PBE+D3(BJ) gives NbSbBr [P3m1] a crystallographic density Dx of 7.071 g/cm³, a mean nearest-neighbour (NN) spacing of 2.742 Å, a unit-cell parameter a of 3.244 Å, a c of 7.591 Å and a ⟨d⟩ from the Sb site to its 3 NNs of 2.966 Å.

DFT-LDA predicts that PdCo2Si6 [P-3m1] has a crystallographic density Dx of 5.488 g/cm³, a mean nearest-neighbour (NN) spacing of 2.272 Å, a unit-cell parameter a of 3.754 Å, a c of 9.736 Å and a ⟨d⟩ from the Pd site to its 8 NNs of 2.469 Å.

In the lab, TaAlO4 (alumotantite, Pbcn) at ambient pressure shows a density of 7.47 g/cm³. DFT (PBEsol) gives TaAlO₄ [C2/c] (under 3 GPa) a crystallographic density Dx of 8.101 g/cm³, a mean nearest-neighbour (NN) spacing of 1.847 Å and a shortest interatomic distance involving Al of 1.810 Å.

r2SCAN meta-GGA gives Ti₂GeO₆ [C222] a crystallographic density Dx of 2.592 g/cm³, a mean nearest-neighbour (NN) spacing of 1.770 Å, a unit-cell parameter a of 5.668 Å, a b lattice parameter of 9.681 Å, a c of 6.174 Å and a ⟨d⟩ from the Ti site to its 4 NNs of 1.808 Å.

rev-vdW-DF2 predicts that B₄N₃Sb [P6̄m2] has a crystallographic density Dx of 3.377 g/cm³, a mean nearest-neighbour (NN) spacing of 1.735 Å, a unit-cell parameter a of 3.004 Å and a ⟨d⟩ from the Sb site to its 3 NNs of 1.735 Å.

DFT (PBEsol) predicts that AlNb4VN6 [P3m1] has a crystallographic density Dx of 7.508 g/cm³, a mean nearest-neighbour (NN) spacing of 2.113 Å, a unit-cell parameter a of 2.980 Å, a c of 15.35 Å and a ⟨d⟩ from the Al site to its 6 NNs of 2.052 Å.

DFT (PBEsol) gives NbZr₅ [Pmm2] a crystallographic density Dx of 7.092 g/cm³, a mean nearest-neighbour (NN) spacing of 2.900 Å, a unit-cell parameter a of 3.050 Å, a b lattice parameter of 4.931 Å, a c of 8.548 Å and a mean radius of the first coordination shell around the zirconium site of 3.148 Å.

In experiments on Cs2AgSbBr6 (Fm-3m), a = 11.158 Å (single crystal, single-crystal X-ray diffraction). DFT (PBE) predicts that double perovskite Cs2AgSbBr6 [Fm-3m] has a crystallographic density Dx of 4.402 g/cm³, a mean nearest-neighbour (NN) spacing of 3.070 Å, a unit-cell parameter a of 11.37 Å and a ⟨d⟩ from the Sb site to its 6 NNs of 2.828 Å.

PBE+D3(BJ) gives AuSbPBr [P3m1] a crystallographic density Dx of 7.040 g/cm³, a mean nearest-neighbour (NN) spacing of 2.499 Å, a unit-cell parameter a of 3.638 Å, a c of 17.68 Å and a mean radius of the first coordination shell around the bromine site of 2.739 Å.

Experimentally, SiTe2 (CdI2 type, P-3m1) has a density of 4.39 g/cm³ (pycnometry). PBE+D3(BJ) gives SiTe₂ [P3̄m1] a crystallographic density Dx of 5.947 g/cm³, a mean nearest-neighbour (NN) spacing of 2.711 Å, a unit-cell parameter a of 3.744 Å, a c of 6.514 Å and a ⟨d⟩ from the Si site to its 6 NNs of 2.711 Å.

In the lab, SnO (tetragonal, P4/nmm) shows a density of 6.45 g/cm³ (298 K). rVV10 gives SnO [F4̄3m] a crystallographic density Dx of 5.394 g/cm³, a mean nearest-neighbour (NN) spacing of 2.379 Å, a unit-cell parameter a of 5.494 Å and a shortest interatomic distance involving Sn of 2.379 Å.

DFT (PBEsol) gives PbGe₄Se₅ [I4/mmm] a crystallographic density Dx of 6.402 g/cm³, a mean nearest-neighbour (NN) spacing of 2.718 Å, a unit-cell parameter a of 4.034 Å, a c of 28.46 Å and a ⟨d⟩ from the Ge site to its 6 NNs of 2.836 Å.

When TiO2 (P42/mnm) is measured, the density is 4.2 g/cm³ (rutile, specific gravity) and a = 4.594, c = 2.959 Å (rutile). DFT (PBE) gives rutile TiO₂ [P4₂/mnm] a crystallographic density Dx of 4.135 g/cm³, a mean nearest-neighbour (NN) spacing of 1.962 Å, a unit-cell parameter a of 4.648 Å, a c of 2.970 Å and a ⟨d⟩ from the Ti site to its 6 NNs of 1.976 Å.

rev-vdW-DF2 predicts that PtSbSe3 [C2/m] has a crystallographic density Dx of 7.984 g/cm³, a mean nearest-neighbour (NN) spacing of 2.645 Å, a unit-cell parameter a of 6.523 Å, a b lattice parameter of 3.764 Å, a c of 18.88 Å and a ∠(a, c) of the conventional cell of 96.49 degrees.

DFT (PBEsol) predicts that LaLuO3 [P3m1] has a crystallographic density Dx of 8.522 g/cm³, a mean nearest-neighbour (NN) spacing of 2.255 Å, a unit-cell parameter a of 3.729 Å, a c of 5.855 Å and a ⟨d⟩ from the La site to its 7 NNs of 2.456 Å.

PBE+D3(BJ) gives MoWSe₄ [P6̄m2] a crystallographic density Dx of 8.318 g/cm³, a mean nearest-neighbour (NN) spacing of 2.532 Å, a unit-cell parameter a of 3.280 Å, a c of 12.77 Å and a ⟨d⟩ from the Se site to its 3 NNs of 2.532 Å.

PBE+D3(BJ) gives Al4Te2SeS [P3m1] a crystallographic density Dx of 3.704 g/cm³, a mean nearest-neighbour (NN) spacing of 2.517 Å, a unit-cell parameter a of 3.860 Å, a c of 16.47 Å and a ⟨d⟩ from the Al site to its 4 NNs of 2.540 Å.

When PCl5 (P4/n) is measured, the density is 2.12 g/cm³ (298 K). PBE+D3(BJ) predicts that PCl5 [P21/c] has a crystallographic density Dx of 1.984 g/cm³, a mean nearest-neighbour (NN) spacing of 2.077 Å and a ⟨d⟩ from the P site to its 5 NNs of 2.084 Å.

r2SCAN meta-GGA gives Sn₃Si₅ [Cmm2] a crystallographic density Dx of 4.105 g/cm³, a mean nearest-neighbour (NN) spacing of 2.479 Å, a unit-cell parameter a of 8.218 Å, a b lattice parameter of 8.295 Å, a c of 5.893 Å and a ⟨d⟩ from the Sn site to its 4 NNs of 2.631 Å.

Experiment gives Ti (fcc, Fm-3m) a = 4.02 Å (film, nanostructure, nanocrystalline, initial growth stage, ion-beam sputtered). Experiment gives Ti (hexagonal, P63/mmc) a density of 4.54 g/cm³. DFT (PBEsol) predicts that Ti [Fm3̄m] has a crystallographic density Dx of 4.765 g/cm³, a mean nearest-neighbour (NN) spacing of 2.868 Å, a unit-cell parameter a of 4.056 Å and a ⟨d⟩ from the Ti site to its 12 NNs of 2.868 Å.

PBE+D3(BJ) predicts that SnZnO₂ [I4mm] has a crystallographic density Dx of 5.521 g/cm³, a mean nearest-neighbour (NN) spacing of 2.108 Å, a unit-cell parameter a of 3.821 Å, a c of 8.901 Å and a ⟨d⟩ from the Zn site to its 4 NNs of 2.094 Å.

DFT (PBE) gives V₃C₂ [Pnma] a crystallographic density Dx of 6.104 g/cm³, a mean nearest-neighbour (NN) spacing of 2.069 Å, a unit-cell parameter a of 5.568 Å, a b lattice parameter of 2.972 Å, a c of 11.63 Å and a mean radius of the first coordination shell around the vanadium site of 2.138 Å.

DFT (PBE) gives Al₃PtCoRu [P4mm] a crystallographic density Dx of 9.079 g/cm³, a mean nearest-neighbour (NN) spacing of 2.548 Å, a unit-cell parameter a of 3.017 Å, a c of 8.761 Å and a ⟨d⟩ from the Ru site to its 14 NNs of 2.747 Å.

DFT (PBE) predicts that NbBiCa₂O₆ [P4/mmm] has a crystallographic density Dx of 5.232 g/cm³, a mean nearest-neighbour (NN) spacing of 2.229 Å, a unit-cell parameter a of 4.245 Å, a c of 8.421 Å and a ⟨d⟩ from the Ca site to its 12 NNs of 2.995 Å.

DFT (PBE) predicts that SnSi₃ [P3m1] has a crystallographic density Dx of 3.521 g/cm³, a mean nearest-neighbour (NN) spacing of 2.436 Å, a unit-cell parameter a of 4.052 Å, a c of 6.731 Å and a ⟨d⟩ from the Sn site to its 4 NNs of 2.566 Å.

DFT (PBE) predicts that MoHfN₂ [P6̄m2] has a crystallographic density Dx of 11.55 g/cm³, a mean nearest-neighbour (NN) spacing of 2.203 Å, a unit-cell parameter a of 3.005 Å, a c of 5.561 Å and a ⟨d⟩ from the Mo site to its 6 NNs of 2.182 Å.

DFT (PBEsol) gives AgNi [R3̄m] a crystallographic density Dx of 10.19 g/cm³, a mean nearest-neighbour (NN) spacing of 2.662 Å, a unit-cell parameter a of 2.693 Å, a c of 12.96 Å and a ⟨d⟩ from the Ag site to its 12 NNs of 2.677 Å.

DFT (PBE) predicts that Co₃Mo [P6̄m2] has a crystallographic density Dx of 9.285 g/cm³, a mean nearest-neighbour (NN) spacing of 2.501 Å, a unit-cell parameter a of 2.611 Å, a c of 8.261 Å and a ⟨d⟩ from the Co site to its 12 NNs of 2.569 Å.

PBE+D3(BJ) gives Sn₅S₈Se₂ [P3̄m1] (P3̄m1-type order, 20% pairs of dissimilar atoms) a crystallographic density Dx of 4.848 g/cm³, a mean nearest-neighbour (NN) spacing of 2.603 Å, a unit-cell parameter a of 3.698 Å and a c of 29.15 Å.

rev-vdW-DF2 gives HfSi3C3Sn [P3m1] a crystallographic density Dx of 6.128 g/cm³, a mean nearest-neighbour (NN) spacing of 2.050 Å, a unit-cell parameter a of 3.158 Å, a c of 26.19 Å and a mean radius of the first coordination shell around the hafnium site of 2.783 Å.

r2SCAN meta-GGA gives BaKI₃ [R3̄] a crystallographic density Dx of 3.500 g/cm³, a mean nearest-neighbour (NN) spacing of 3.456 Å, a unit-cell parameter a of 8.873 Å, a c of 23.26 Å and a shortest interatomic distance involving Ba of 3.440 Å.

Experimentally, unstrained Cu2O (cubic, Pn-3m) has a density of 6 g/cm³ (298 K). DFT (PBEsol) gives cuprite (Cu₂O) (ε_biax = +2.4% in the (001) plane) a crystallographic density Dx of 6.176 g/cm³, a mean nearest-neighbour (NN) spacing of 1.844 Å, a shortest Cu–neighbor distance in the first coordination shell of 1.844 Å, a largest Cu–ligand distance in the first coordination shell of 1.844 Å and a strain perpendicular to the (001) plane of -4.314 %.